When V substituting for Zr in Zr2N2O [Immm] (under +3% of biaxial strain in the (100) plane (on the ordered crystal's own axes), 25% V) is calculated with DFT-PBEsol, the a-axis lattice constant is 3.643 Å, the length of lattice vector b is 4.112 Å, the c-axis length is 11.35 Å, the average distance from the dopant site to its 5 nearest neighbors is 1.992 Å and the atomic volume change ΔΩ/Ω_0 is -4.925 %.

When Ag2PbGeS4 [#40] is calculated with DFT (r2SCAN), the a-axis lattice constant is 10.18 Å, the length of lattice vector b is 10.40 Å and the c-axis length is 6.894 Å.

When ordered ScRu2Ga0.5Al0.5 [#123] is calculated with DFT (r2SCAN), the a-axis lattice constant is 4.376 Å, the c-axis length is 6.193 Å, the density is 8.274 g/cm3, the average nearest-neighbor distance is 2.679 Å and the mean interatomic distance between aluminum and its 8 nearest neighbouring atoms is 2.678 Å.

When a Pb-on-Fe substitution (6-fold site) in Fe3O4 (ferrosoferric oxide) [#141] (on 1 of 12 sublattice sites) is calculated with DFT (r2SCAN), the a-axis lattice constant is 6.060 Å, the c-axis length is 8.548 Å, the average distance from the dopant site to its 6 nearest neighbors is 2.243 Å and the atomic volume change ΔΩ/Ω_0 is 4.027 %.

When a H-on-O substitution (site 4 of 4) in andalusite (Al2SiO5) (on 1 of 20 sublattice sites) is calculated with hybrid DFT (HSE06), the a-axis lattice constant is 7.879 Å, the length of lattice vector b is 7.914 Å, the c-axis length is 5.493 Å, the average distance from the dopant site to its 2 nearest neighbors is 1.816 Å and the atomic volume change ΔΩ/Ω_0 is 0.164 %.

When Fe2RhNi9 [P4/mmm] is calculated with DFT-PBEsol, the a-axis lattice constant is 3.514 Å and the c-axis length is 10.56 Å.

When a Lu-on-W substitution in D019 WIr3 (on 1 of 6 sublattice sites) is calculated with DFT (r2SCAN), the a-axis lattice constant is 5.529 Å, the c-axis length is 4.427 Å, the average distance from the dopant site to its 12 nearest neighbors is 2.801 Å and the atomic volume change ΔΩ/Ω_0 is 1.461 %.

We ran DFT (r2SCAN) on a Br-on-Te substitution in wurtzite magnesium telluride (on 1 of 18 sublattice sites) and found that its a-axis lattice constant is 4.574 Å, its c-axis length is 7.453 Å, its average distance from the dopant site to its 4 nearest neighbors is 2.812 Å and its atomic volume change ΔΩ/Ω_0 is 0.088 %.

We ran DFT (r2SCAN) on In8N5As3 [#156] and found that its a-axis lattice constant is 3.814 Å and its c-axis length is 25.04 Å.

When tetragonal chromium monoboride is calculated with DFT-PBEsol, the a-axis lattice constant is 2.893 Å, the c-axis length is 15.54 Å, the density is 6.416 g/cm3, the average nearest-neighbor distance is 1.953 Å and the shortest interatomic distance d_min is 1.769 Å. Experiment gives it a = 2.94, c = 15.72 Å (MoB type (low-temperature modification)) and a density of 6200 kg/m³ (tetragonal).

We ran DFT (r2SCAN) on S substituting for C in Mo2GaC MAX phase [P63/mmc] (1 in 8) and found that its a-axis lattice constant is 3.072 Å, its c-axis length is 13.27 Å, its average distance from the dopant site to its 6 nearest neighbors is 2.411 Å and its atomic volume change ΔΩ/Ω_0 is 2.387 %.

We ran DFT (r2SCAN) on a Ru-on-Ta substitution in TaSi2 (tantalum disilicide) [#151] (on 1 of 9 sublattice sites) and found that its a-axis lattice constant is 4.739 Å, its c-axis length is 6.558 Å, its average distance from the dopant site to its 10 nearest neighbors is 2.670 Å and its atomic volume change ΔΩ/Ω_0 is -1.428 %.

We ran DFT (r2SCAN) on a vanadium-on-Si substitution in C54-titanium disilicide (on 1 of 24 sublattice sites) and found that its a-axis lattice constant is 4.778 Å, its length of lattice vector b is 8.209 Å, its c-axis length is 8.581 Å, its average distance from the dopant site to its 10 nearest neighbors is 2.665 Å and its atomic volume change ΔΩ/Ω_0 is 0.470 %.

We ran DFT (r2SCAN) on ScTaCo2Bi2 [#31] and found that its a-axis lattice constant is 4.310 Å, its length of lattice vector b is 8.635 Å and its c-axis length is 6.106 Å.

When a N-on-O substitution (site 15 of 15) in Al10Ge2O19 [#36] (on 1 of 38 sublattice sites) is calculated with hybrid DFT (HSE06), the a-axis lattice constant is 5.870 Å, the length of lattice vector b is 30.62 Å, the c-axis length is 7.758 Å, the average distance from the dopant site to its 3 nearest neighbors is 1.885 Å and the atomic volume change ΔΩ/Ω_0 is 0.602 %.

We ran DFT (r2SCAN) on a Rb-on-K substitution in KGeTe3 [#2] (on 1 of 6 sublattice sites) and found that its a-axis lattice constant is 7.361 Å, its length of lattice vector b is 7.822 Å, its c-axis length is 8.034 Å, its average distance from the dopant site to its 7 nearest neighbors is 3.845 Å and its atomic volume change ΔΩ/Ω_0 is 0.980 %.

When Sn7ZnO8 [#38] is calculated with r2SCAN+D3(BJ), the a-axis lattice constant is 3.797 Å, the length of lattice vector b is 7.572 Å and the c-axis length is 19.10 Å.

We ran hybrid DFT (HSE06) on ordered Cd0.2Zn0.8Se0.2Te0.8 [#8] and found that its a-axis lattice constant is 7.514 Å, its length of lattice vector b is 4.338 Å and its c-axis length is 17.97 Å.

We ran DFT (r2SCAN) on a B-on-C substitution in Ti3C2As [#194] (on 1 of 16 sublattice sites) and found that its a-axis lattice constant is 3.163 Å, its c-axis length is 16.96 Å, its average distance from the dopant site to its 6 nearest neighbors is 2.210 Å and its atomic volume change ΔΩ/Ω_0 is 0.499 %.

When Ir3Co11 [#187] is calculated with DFT-PBEsol, the a-axis lattice constant is 2.569 Å and the c-axis length is 28.02 Å.

We ran DFT (r2SCAN) on C substituting for N (next to 4 Ti and 2 Zr) in HfZr2Ti3N6 [P2/m] (1 in 12) and found that its a-axis lattice constant is 5.429 Å, its length of lattice vector b is 3.138 Å, its c-axis length is 7.684 Å, its average distance from the dopant site to its 6 nearest neighbors is 2.176 Å and its atomic volume change ΔΩ/Ω_0 is 0.637 %.

When TiAl3 (titanium trialuminide) [#69] is calculated with DFT (r2SCAN), the a-axis lattice constant is 5.406 Å, the length of lattice vector b is 5.407 Å, the c-axis length is 8.566 Å, the density is 3.417 g/cm3, the average nearest-neighbor distance is 2.703 Å and the mean interatomic distance between titanium and its 12 nearest neighbouring atoms is 2.815 Å. In the lab, TiAl3 (tetragonal, I4/mmm) shows a density of 3.37 g/cm³.

When MnFe14Ga [#65] is calculated with DFT (r2SCAN), the a-axis lattice constant is 5.783 Å, the length of lattice vector b is 8.177 Å and the c-axis length is 8.111 Å.

We ran DFT-PBEsol on GdMnO3 [Pnma] (remark: not the ground state) and found that its a-axis lattice constant is 5.547 Å, its length of lattice vector b is 7.566 Å, its c-axis length is 5.283 Å, its density is 7.795 g/cm3, its average nearest-neighbor distance is 2.029 Å and its shortest interatomic distance d_min is 1.963 Å. When it is measured, a = 5.318, b = 5.866, c = 7.431 Å (orthorhombic distorted perovskite (Pbnm), single crystal, Pbnm setting, on the paper's own axes).

When MgCd5S4Te2 [#156] is calculated with hybrid DFT (HSE06), the a-axis lattice constant is 4.309 Å and the c-axis length is 21.04 Å.

When MgAg2GeS4 [#82] is calculated with hybrid DFT (HSE06), the a-axis lattice constant is 5.773 Å, the c-axis length is 10.85 Å, the density is 4.051 g/cm3, the average nearest-neighbor distance is 2.342 Å and the shortest interatomic distance d_min is 2.226 Å.

We ran DFT (r2SCAN) on a Si-on-In substitution (site 1 of 7) in In7N3P3As [#8] (x_Si = 14.3%) and found that its a-axis lattice constant is 12.62 Å, its length of lattice vector b is 3.903 Å, its c-axis length is 11.62 Å, its mean shortest interatomic distance from the doping site is 1.744 Å and its atomic volume change ΔΩ/Ω_0 is -3.772 %.

We ran DFT (r2SCAN) on YZr2Ga9 [#123] and found that its a-axis lattice constant is 4.144 Å and its c-axis length is 12.38 Å.

We ran DFT (r2SCAN) on a Br-on-N substitution in c-zirconium(IV) nitride [#220] (on 1 of 16 sublattice sites) and found that its a-axis lattice constant is 7.034 Å, its average distance from the dopant site to its 9 nearest neighbors is 2.787 Å and its atomic volume change ΔΩ/Ω_0 is 11.84 %.

When CaAl2SiO6 [Cc] is calculated with hybrid DFT (HSE06), the a-axis lattice constant is 9.649 Å, the length of lattice vector b is 8.637 Å and the c-axis length is 5.271 Å.

When CsAcS2 [#160] is calculated with DFT (r2SCAN), the a-axis lattice constant is 4.455 Å and the c-axis length is 24.68 Å.

When an Al-on-Si substitution (site 4 of 4) in La2NiCuSi4 [#5] (on 1 of 16 sublattice sites) is calculated with DFT (r2SCAN), the a-axis lattice constant is 4.247 Å, the length of lattice vector b is 16.86 Å, the c-axis length is 4.115 Å, the average distance from the dopant site to its 4 nearest neighbors is 2.460 Å and the atomic volume change ΔΩ/Ω_0 is 0.467 %.